[PBEsol] lutetium tantalate (space group Pc): minimum nearest-neighbour distance for Ta = 1.902 Å
[optB88-vdW] GeSi11 (space group Cm), +1.2% (001) biaxial strain: harmonic mean of the directional hole effective masses = 0.201 m_e
[PBEsol] zinc metaphosphate (space group Cc): electron band mass = 0.51 m_e
[r2SCAN] rock-salt gallium(III) arsenide: bulk modulus B = 86 GPa [lab value: GaAs (zincblende, F-43m): bulk modulus = 74.8 GPa]
[PBE] copper gallium disulfide (space group Pmn21): electronic DOS in a window of about ±0.2 eV centered on the Fermi energy = 0.035 states/eV per atom
[LDA] AlGaSc2O6 (space group R3), using the In2GaAlO6 cell parameters: calculated bandgap = 3.82 eV
[PET-OMAD-S (machine-learned potential)] AuVO2 (space group R-3m) (remark: without LO-TO splitting): ω_max(Γ) = 644 cm-1
[PBE] CuAu-ordered GaAlAs2 (space group P-4m2), +2% biaxial strain in the (001) plane: a-axis lattice constant = 4.144 Å, lattice parameter c = 5.627 Å, mass per unit volume = 4.237 g/cm³, avg. NN distance rNN = 2.501 Å, shortest bond length from Ga to its first coordination sphere = 2.511 Å, distance from Ga to its farthest first-shell neighbor = 2.511 Å
[LDA] NbZr2HfO8 (space group P-4m2), (001)-plane biaxial strain: +1.5%, cell clamped out of plane (remark: doubtful: the average over energy may be far from the value at the Fermi level itself, and can even change the other way): electronic DOS in a window of about ±0.4 eV centered on the Fermi energy = 0.253 states/eV per atom
[PBE+D3(BJ)] ordered AlSe0.5S0.5 (space group P-6m2), +0.75% (0001) biaxial strain: a-axis lattice constant = 3.663 Å, lattice parameter c = 15.92 Å, mass per unit volume = 2.961 g/cm³, avg. NN distance rNN = 2.389 Å, shortest bond length from Se to its first coordination sphere = 2.434 Å, distance from Se to its farthest first-shell neighbor = 2.434 Å
[PBE+D3(BJ)] HfSSe (space group P3m1), -3% uniaxial strain along [0001]: calculated bandgap = 0.47 eV
[PBEsol] Ti2NbVN4 (space group C2/m), +2.4% biaxial strain in the (001) plane: electronic DOS in a window of about ±0.2 eV centered on the Fermi energy = 0.474 states/eV per atom, total energy per atom referenced to zero strain = 19.82 meV atom⁻¹, mean in-plane stress (negative in compression) = 13.77 GPa
[PBE] WSiAs (space group P4/nmm): lowest optical phonon frequency at Γ (imaginary shown as negative) = 112.3 cm-1
[rev-vdW-DF2] Sb4NI (space group P3m1), using the As4NI cell parameters (remark: doubtful): electronic DOS in a window of about ±0.4 eV centered on the Fermi energy = 0.413 states/eV per atom
[r2SCAN] NbRuN2 (space group P2/m): electronic DOS in a window of about ±0.4 eV centered on the Fermi energy = 0.409 states/eV per atom
[LDA] iridium dioxide (space group P42/mnm), -2% [001] uniaxial strain (remark: without LO-TO splitting): ω_max(Γ) = 798 cm-1 [lab value: unstrained IrO2 (rutile, P42/mnm): highest zone-centre phonon = 752 cm⁻¹ (Raman scattering)]